## LiCd2GaTe4 in I-42m, #121
GGA-PBEsol results
shear modulus (Hill average): 13.37 GPa
Young's modulus (Hill average): 35.51 GPa
elastic constant C11: 45.98 GPa
elastic constant C12: 27.07 GPa
elastic constant C13: 29.55 GPa

## CaAuZn in Pnma, #62
HSE results
density of states within about 0.4 eV of the Fermi level: 0.439 states/eV per atom

## PtZn7Ag in Fmm2, #42
HSEsol results
density of states within about 0.2 eV of the Fermi level: 0.209 states/eV per atom

## Li4CuBr5 in R3m, #160, [11-20] axis strained uniaxially by +1%
GGA-PBEsol results
hole mass (harmonic mean over directions): 1.068 m_e
energy relative to the unstrained cell: 0.143 meV/atom
uniaxial stress, positive in tension: 0.218 GPa

## C2H2N6O4 in P2_1/c, #14, 6 GPa
r²SCAN+D4 results
volume: 8.9 Å³/atom
expt.: C2H2N6O4 (P21/c) at ambient pressure: volume = 11.47 Å³/atom (293 K, diffraction)

## LaBi2O4I in P4/mmm
MACE-MPA-0 (machine-learned potential) results
elastic constant C44: 12.65 GPa
Poisson's ratio (Hill average): 0.325
longitudinal speed of sound in a polycrystal: 3.604 km/s
transverse speed of sound in a polycrystal: 1.835 km/s
elastic Debye temperature: 225.8 K

## Na8Mo2N4SO3 in P1, at 7.5 GPa
r²SCAN results
mean electron effective mass: 1.40 m_e

## VPd6In in P4/mmm, #123
HSE results
remark: doubtful
bulk modulus: 156 GPa